DFT results

1. As2Se2S (C2/m): r²SCAN+rVV10 dν/dP of the highest-wavenumber mode -31.6 cm-1/GPa, −∂ln ν/∂ln V for the topmost phonon mode -1.64, lowest mode Grüneisen parameter γ_i, excluding modes below 50 cm-1 -1.64, K 17 GPa
2. W2Gd2O7 (I4_1/a): r²SCAN+U dν/dP of the highest-wavenumber mode 4.3 cm-1/GPa, −∂ln ν/∂ln V for the topmost phonon mode 1.14, lowest mode Grüneisen parameter γ_i, excluding modes below 50 cm-1 0.73, K 199 GPa
3. AuCsF6 (R-3): DFT (r2SCAN) dν/dP of the highest-wavenumber mode 3.3 cm-1/GPa, −∂ln ν/∂ln V for the topmost phonon mode 0.08, lowest mode Grüneisen parameter γ_i, excluding modes below 50 cm-1 0.08, K 15 GPa
4. ZnBaPF (P4/nmm): DFT (r2SCAN) dν/dP of the highest-wavenumber mode 5.0 cm-1/GPa, −∂ln ν/∂ln V for the topmost phonon mode 0.94, lowest mode Grüneisen parameter γ_i, excluding modes below 50 cm-1 0.94, K 60 GPa
5. A15 Mo3Ge: DFT (r2SCAN) (remark: In frozen waves, with the same functional and other k-points, the mode nearest to the one at 242 cm⁻¹ lies at 252, so that frequency is doubtful) dν/dP of the highest-wavenumber mode 2.9 cm-1/GPa, −∂ln ν/∂ln V for the topmost phonon mode 2.83, lowest mode Grüneisen parameter γ_i, excluding modes below 50 cm-1 1.44, K 252 GPa
6. Cs2SnF6 (P-3m1): DFT (r2SCAN) dν/dP of the highest-wavenumber mode 5.8 cm-1/GPa, −∂ln ν/∂ln V for the topmost phonon mode 0.26, lowest mode Grüneisen parameter γ_i, excluding modes below 50 cm-1 -0.26, K 25 GPa
7. AgCu2PSe4 (I-42m): DFT (r2SCAN) dν/dP of the highest-wavenumber mode 6.8 cm-1/GPa, −∂ln ν/∂ln V for the topmost phonon mode 1.22, lowest mode Grüneisen parameter γ_i, excluding modes below 50 cm-1 0.2, K 65 GPa
8. Ga2FeZr6 (P-62m): DFT (r2SCAN) dν/dP of the highest-wavenumber mode 1.3 cm-1/GPa, −∂ln ν/∂ln V for the topmost phonon mode 0.60, lowest mode Grüneisen parameter γ_i, excluding modes below 50 cm-1 0.2, K 104 GPa
9. Sc4As3Te (Cmmm): DFT (r2SCAN) dν/dP of the highest-wavenumber mode 4.0 cm-1/GPa, −∂ln ν/∂ln V for the topmost phonon mode 1.23, lowest mode Grüneisen parameter γ_i, excluding modes below 50 cm-1 0.4, K 86 GPa
10. CdMg5O6 (C2/m): DFT (r2SCAN) dν/dP of the highest-wavenumber mode 4.8 cm-1/GPa, −∂ln ν/∂ln V for the topmost phonon mode 1.30, lowest mode Grüneisen parameter γ_i, excluding modes below 50 cm-1 1.1, K 161 GPa
11. Zn13Ca (Fm-3c): DFT (r2SCAN) dν/dP of the highest-wavenumber mode 5.4 cm-1/GPa, −∂ln ν/∂ln V for the topmost phonon mode 1.99, lowest mode Grüneisen parameter γ_i, excluding modes below 50 cm-1 1.5, K 87 GPa
12. Ta3Ge (P4_2/n): DFT (r2SCAN) dν/dP of the highest-wavenumber mode 2.2 cm-1/GPa, −∂ln ν/∂ln V for the topmost phonon mode 1.63, lowest mode Grüneisen parameter γ_i, excluding modes below 50 cm-1 1.1, K 212 GPa
13. Ni3TeO6 (R3): r²SCAN+U dν/dP of the highest-wavenumber mode 4.2 cm-1/GPa, −∂ln ν/∂ln V for the topmost phonon mode 1.12, lowest mode Grüneisen parameter γ_i, excluding modes below 50 cm-1 0.67, K 182 GPa
14. CdMg3Te4 (P-43m): r²SCAN+rVV10 dν/dP of the highest-wavenumber mode 8.2 cm-1/GPa, −∂ln ν/∂ln V for the topmost phonon mode 1.19, lowest mode Grüneisen parameter γ_i, excluding modes below 50 cm-1 -2.4, K 40 GPa
15. NbFeBa2O6 (Fm-3m): r²SCAN+U dν/dP of the highest-wavenumber mode 6.5 cm-1/GPa, −∂ln ν/∂ln V for the topmost phonon mode 1.40, lowest mode Grüneisen parameter γ_i, excluding modes below 50 cm-1 0.54, K 165 GPa
16. Fe3Si (Fm-3m): DFT (r2SCAN) dν/dP of the highest-wavenumber mode 3.1 cm-1/GPa, −∂ln ν/∂ln V for the topmost phonon mode 1.65, lowest mode Grüneisen parameter γ_i, excluding modes below 50 cm-1 1.65, K 184 GPa
17. EuOs2P2 (I4/mmm): DFT (r2SCAN) dν/dP of the highest-wavenumber mode 0.6 cm-1/GPa, −∂ln ν/∂ln V for the topmost phonon mode 0.10, lowest mode Grüneisen parameter γ_i, excluding modes below 50 cm-1 -0.6, K 67 GPa
18. Cu2HgSiS4 (Pmn21): DFT (r2SCAN) dν/dP of the highest-wavenumber mode 7.3 cm-1/GPa, −∂ln ν/∂ln V for the topmost phonon mode 1.12, lowest mode Grüneisen parameter γ_i, excluding modes below 50 cm-1 -0.9, K 79 GPa
19. SrIr2 (Fd-3m): DFT (r2SCAN) dν/dP of the highest-wavenumber mode 3.6 cm-1/GPa, −∂ln ν/∂ln V for the topmost phonon mode 3.06, lowest mode Grüneisen parameter γ_i, excluding modes below 50 cm-1 -0.2, K 160 GPa [lab value: bulk modulus = 148.7 GPa (cubic Laves phase C15 (MgCu2 type))]
20. Zn3MgSe4 (I-42m): DFT (r2SCAN) dν/dP of the highest-wavenumber mode 7.7 cm-1/GPa, −∂ln ν/∂ln V for the topmost phonon mode 1.59, lowest mode Grüneisen parameter γ_i, excluding modes below 50 cm-1 -1.3, K 61 GPa
21. CsCl-type RhYb: DFT (r2SCAN) dν/dP of the highest-wavenumber mode 2.5 cm-1/GPa, −∂ln ν/∂ln V for the topmost phonon mode 2.00, lowest mode Grüneisen parameter γ_i, excluding modes below 50 cm-1 2.0, K 108 GPa
22. ZnCdTe2 (P-4m2): r²SCAN+rVV10 dν/dP of the highest-wavenumber mode 5.2 cm-1/GPa, −∂ln ν/∂ln V for the topmost phonon mode 1.42, lowest mode Grüneisen parameter γ_i, excluding modes below 50 cm-1 1.4, K 47 GPa
23. YSc2N3 (Immm): DFT (r2SCAN) dν/dP of the highest-wavenumber mode 3.4 cm-1/GPa, −∂ln ν/∂ln V for the topmost phonon mode 1.20, lowest mode Grüneisen parameter γ_i, excluding modes below 50 cm-1 0.71, K 194 GPa
24. Cu2AgPS4 (I-42m): DFT (r2SCAN) dν/dP of the highest-wavenumber mode 7.4 cm-1/GPa, −∂ln ν/∂ln V for the topmost phonon mode 1.22, lowest mode Grüneisen parameter γ_i, excluding modes below 50 cm-1 0.62, K 79 GPa
25. Ag4SiO4 (P42/n): DFT (r2SCAN) dν/dP of the highest-wavenumber mode 5.5 cm-1/GPa, −∂ln ν/∂ln V for the topmost phonon mode 0.41, lowest mode Grüneisen parameter γ_i, excluding modes below 50 cm-1 -1.1, K 66 GPa
26. V2Mg2CuO8 (P2_1/c): DFT (r2SCAN) dν/dP of the highest-wavenumber mode 1.8 cm-1/GPa, −∂ln ν/∂ln V for the topmost phonon mode 0.20, lowest mode Grüneisen parameter γ_i, excluding modes below 50 cm-1 -0.2, K 108 GPa
27. GdPt2Si2 (P4/nmm): DFT (r2SCAN) dν/dP of the highest-wavenumber mode 5.8 cm-1/GPa, −∂ln ν/∂ln V for the topmost phonon mode 2.45, lowest mode Grüneisen parameter γ_i, excluding modes below 50 cm-1 1.6, K 164 GPa
28. Al4BaO7 (C2/c): DFT (r2SCAN) dν/dP of the highest-wavenumber mode 6.2 cm-1/GPa, −∂ln ν/∂ln V for the topmost phonon mode 0.69, lowest mode Grüneisen parameter γ_i, excluding modes below 50 cm-1 -1.5, K 107 GPa
29. MnAl2O4 spinel (Fd-3m): r²SCAN+U dν/dP of the highest-wavenumber mode 4.6 cm-1/GPa, −∂ln ν/∂ln V for the topmost phonon mode 1.17, lowest mode Grüneisen parameter γ_i, excluding modes below 50 cm-1 0.04, K 199 GPa [lab value: bulk modulus = 200 GPa (single crystal, Brillouin scattering)]
30. In3Sr (P6_3/mmc): DFT (r2SCAN) dν/dP of the highest-wavenumber mode 5.9 cm-1/GPa, −∂ln ν/∂ln V for the topmost phonon mode 1.20, lowest mode Grüneisen parameter γ_i, excluding modes below 50 cm-1 -0.4, K 28 GPa
31. CuBa2O4 (I4/mmm): DFT (r2SCAN) dν/dP of the highest-wavenumber mode 6.0 cm-1/GPa, −∂ln ν/∂ln V for the topmost phonon mode 1.28, lowest mode Grüneisen parameter γ_i, excluding modes below 50 cm-1 1.04, K 99 GPa
32. SrZr4(AsO4)6 (R-3): DFT (r2SCAN) dν/dP of the highest-wavenumber mode 1.1 cm-1/GPa, −∂ln ν/∂ln V for the topmost phonon mode 0.05, K 45 GPa